* trigonal LiScSTe [P3m1, No. 156]: HLE16 mean electronic relative permittivity 6.982, long-wavelength refractive index (mean over directions) 2.642
* cubic calcium lead fluoride (Ca3PbF8) [Pm-3m, No. 221]: GGA-PBEsol mean electronic relative permittivity 2.610, long-wavelength refractive index (mean over directions) 1.616, birefringence (extraordinary less ordinary index) 0.000
* monoclinic Ba2Ca2SiGeS8 [Pm, No. 6]: r²SCAN mean electronic relative permittivity 4.578, long-wavelength refractive index (mean over directions) 2.140
* orthorhombic In2SSe2 [Imm2, No. 44]: GGA-PBEsol (remark: doubtful) mean electronic relative permittivity 7.882, long-wavelength refractive index (mean over directions) 2.808
* orthorhombic potassium indium gallium hydride (K2InGaH4) [Amm2, No. 38]: SG4 (remark: doubtful) mean electronic relative permittivity 6.691, long-wavelength refractive index (mean over directions) 2.587
* trigonal barium cadmium oxide (BaCd2O3) [P-3m1, No. 164]: GGA-PBEsol (remark: doubtful) mean electronic relative permittivity 5.905, long-wavelength refractive index (mean over directions) 2.430
* BeZnSeTe [R3m], +4.5% uniaxial strain along [1-100], other dimensions held: GGA-PBEsol (remark: doubtful) mean electronic relative permittivity 7.613, long-wavelength refractive index (mean over directions) 2.759
* cubic perovskite cesium magnesium chloride: AK13 mean electronic relative permittivity 2.513, long-wavelength refractive index (mean over directions) 1.585, birefringence (extraordinary less ordinary index) 0.000
* Cs4H4SeS3 [Cm]: r²SCAN mean electronic relative permittivity 2.727, long-wavelength refractive index (mean over directions) 1.651
* two-layer pseudowollastonite (calcium metasilicate), +1% biaxial strain parallel to (001): r2SCAN+D4 mean electronic relative permittivity 2.704, long-wavelength refractive index (mean over directions) 1.644 [experiment: unstrained CaSiO3 (pseudowollastonite, C2/c): refractive index = 1.611 (at 589 nm)]
* orthorhombic cadmium diphosphide: GGA-PBEsol mean electronic relative permittivity 10.03, long-wavelength refractive index (mean over directions) 3.167 [experiment: CdP2 (P43212): refractive index = 3.422 (single crystal, at 632.8 nm, in the basal plane, 293 K); CdP2 (tetragonal): electronic permittivity = 8.1 (single crystal, in the basal plane, 300 K, infrared reflectivity oscillator fit)]
* monoclinic AlGa3SiO8 [Cm, No. 8]: r2SCAN+D3(BJ)-ATM mean electronic relative permittivity 3.324, long-wavelength refractive index (mean over directions) 1.823
* orthorhombic InAl4As4Sb [Imm2, No. 44]: GGA-PBEsol (remark: doubtful) mean electronic relative permittivity 11.00, mean lattice thermal conductivity at 300 K 18.64 W/(m K), mean lattice thermal conductivity at 300 K with a single isotope of each element 18.72 W/(m K), long-wavelength refractive index (mean over directions) 3.316
* LiSnNO [R3m]: GGA-PBEsol (remark: doubtful) mean electronic relative permittivity 5.310, long-wavelength refractive index (mean over directions) 2.304
* orthorhombic indium aluminum nitride (In3Al2N5) [Imm2, No. 44]: r²SCAN (remark: doubtful) mean electronic relative permittivity 6.054, long-wavelength refractive index (mean over directions) 2.460
* monoclinic barium strontium lead telluride (BaSrPb4Te6) [C2/m, No. 12], -3.6% axial strain in the [010] direction: r²SCAN mean electronic relative permittivity 12.92, long-wavelength refractive index (mean over directions) 3.595
* triclinic GaPOSe3 [P1, No. 1]: GGA-PBEsol mean electronic relative permittivity 6.309, long-wavelength refractive index (mean over directions) 2.512
* monoclinic yttrium tantalum niobium oxide (Y2TaNbO8) [P2, No. 3]: GGA-PBEsol mean electronic relative permittivity 4.838, long-wavelength refractive index (mean over directions) 2.200
* rhombohedral indium gallium yttrium nitride (InGaY2N4) [R3m, No. 160], +1.2% axial strain in the [11-20] direction: GGA-PBEsol (remark: doubtful) mean electronic relative permittivity 7.790, long-wavelength refractive index (mean over directions) 2.791
* monoclinic cesium rubidium bromide (CsRbBr4) [C2/m, No. 12]: GGA-PBEsol mean electronic relative permittivity 3.851, long-wavelength refractive index (mean over directions) 1.962
* triclinic tin lead oxide (Sn3Pb5O12) [P1, No. 1], +1% biaxial strain parallel to (001): GGA-PBEsol (remark: doubtful) mean electronic relative permittivity 7.452, long-wavelength refractive index (mean over directions) 2.730
* Sr2HfS4 [I4/mmm]: GGA-PBEsol (remark: doubtful) mean electronic relative permittivity 7.447, long-wavelength refractive index (mean over directions) 2.729
* monoclinic potassium calcium tin sulfide (K2CaSn2S4) [C2/m, No. 12], +2.4% biaxial strain parallel to (100): GGA-PBEsol (remark: doubtful) mean electronic relative permittivity 5.762, long-wavelength refractive index (mean over directions) 2.400
* monoclinic Zn3SeS2 [Cc, No. 9]: r²SCAN mean electronic relative permittivity 5.753, long-wavelength refractive index (mean over directions) 2.399